Computed values

| Crystal | Symmetry | System | Functional | Remark | Result | experimental value |
|---|---|---|---|---|---|---|
| Mn₂KAs₂ | I4/mmm | Mn-site Al (Al_Mn), 1-in-10 replacement | DFT-LDA | - | total spin moment ms of the cell 3.511 μB; maximum site-projected spin moment 3.609 μB | - |
| M'-yttrium tantalate | - | neutral vacancy on the Y sublattice (V_Y), supercell of 24 atoms | revTPSS | - | total spin moment ms of the cell 3 μB; maximum site-projected spin moment 0.429 μB | - |
| TiZrBa₂O₆ | Fm3̄m | - | r2SCANh | - | calculated energy gap 3.73 eV | TiZrBa2O6 (alloy, Pm-3m): band gap 3.3 eV (diffuse reflectance) |
| hafnium mononitride (HfN) | P6₃/mmc | (101̄0) slab, slab thickness = 8.2 Å | DFT-LDA | - | density of states within about 0.2 eV of the Fermi energy 0.357 states/eV per atom | - |
| HgK₂As(101̄0) surface | P6₃/mmc | slab thickness = 4.5 Å | GGA-PBE | doubtful | work function 1.06 eV | - |
| HfMoN2 | P3 | neutral Mo vacancy (3-fold site), 36-atom cell, from the pure elements | r2SCAN meta-GGA | - | defect formation energy 3.89 eV | - |
| bismuth indate (BiInO₃) | R32 | neutral interstitial H (Hᵢ), relative to the pure elements, supercell of 30 atoms | GGA-PBE | doubtful: it includes the strain energy of another functional's geometry | defect formation energy 1.44 eV | - |
| Ni₂FeGe | P4/mmm | - | GGA-PBEsol | not the ground state | a-axis lattice constant 3.531 angstrom; length of lattice vector c 3.586 angstrom | - |
| MoWS₂Te₂ | Cm | 2D sheet, 1L | HSE06@PBE | - | calculated direct band gap 1.739 eV | - |
| lithium iodide (LiI) | Fm3̄m | - | GGA-PBE | - | a-axis lattice constant 6.020 angstrom; mass density 4.075 g/cm³; mean nearest-neighbour distance 3.010 angstrom; min. internuclear distance 3.010 angstrom | a = 6 Å (rock salt, X-ray diffraction), density 4.061 g/cm³ (single crystal, 298 K) |
| GaBAs2 | R3m | Cd substituting for Ga, 1 in 7 | GGA-PBEsol | doubtful | mean distance between the dopant and its 4 nearest neighbours 2.487 angstrom; lattice volume change on a per-atom basis 0.548 % | - |
| HfTiO4 | I41/amd | - | PET-OMat-S (machine-learned potential) | - | mean atomic volume 12.3 Å³ per atom | - |
| ZrSn2Se6 | C2/m | - | rev-vdW-DF2 | - | average interlayer spacing 6.139 angstrom | - |
| ScAl2InO6 | R3 | - | GGA-PBE | - | calculated energy gap 3.54 eV | - |
| gamma''-Ni₃Nb(100) surface | I4/mmm | slab thickness = 3.6 Å | GGA-PBEsol | - | mean nearest-neighbour distance 2.416 angstrom; film thickness measured between the outermost atomic centers 1.690 angstrom; min. internuclear distance 2.406 angstrom | - |
| NbTi₂CN₂(001) surface | Immm | slab thickness = 13.7 Å | GGA-PBEsol | - | mean nearest-neighbour distance 2.093 angstrom; film thickness measured between the outermost atomic centers 12.11 angstrom; min. internuclear distance 2.016 angstrom | - |
| Ge4Se3S | R3m | - | rVV10 | - | calculated energy gap 0.44 eV | GeS0.25Se0.75 (alloy, Pnma): band gap 1.27 eV (nanostructure, diffuse reflectance) |
| Pb2ZrTiO6 | P4mm | - | GGA-PBE | - | mean atomic volume 14.3 Å³ per atom | - |
| InScN₂ | P4/mmm | In-site Si (Si_In), 1-in-8 replacement | GGA-PBEsol | - | a-axis lattice constant 3.191 angstrom; length of lattice vector c 4.599 angstrom; mean distance between the dopant and its 6 nearest neighbours 2.053 angstrom; lattice volume change on a per-atom basis -1.935 % | - |
| aluminium tantalate (AlTaO₄) | Pbcn | (010) slab, slab thickness = 11.3 Å | GGA-PBE | doubtful: it includes the strain energy of another functional's geometry | surface energy per unit area 1.20 J/m^2 | - |
| Ga₁₀InAlTe₁₀Se₂ | - | 2D sheet | GGA-PBE | - | mean nearest-neighbour distance 2.577 angstrom; geometric thickness (center to center of the outermost atoms) 5.471 angstrom; a-axis lattice constant 8.220 angstrom; lattice constant b 12.04 angstrom; average distance from In to its 4 nearest neighbors 2.741 angstrom; average distance from Al to its 4 nearest neighbors 2.573 angstrom | - |
| Ga₂Sc₈InYN₁₂ | C2/m | - | PET-MAD-S 1.6 (machine-learned potential) | - | mean atomic volume 11.4 Å³ per atom | - |
| Ta₂Si₃C₅ | R3m | neutral vacancy on the Si sublattice (V_Si) (site 1 of 3), relative to the pure elements, supercell of 40 atoms | GGA-PBEsol | - | defect formation energy 4.60 eV | - |
| CoPd | Pmmn | - | GGA-PBEsol | - | mean atomic volume 12.7 Å³ per atom | - |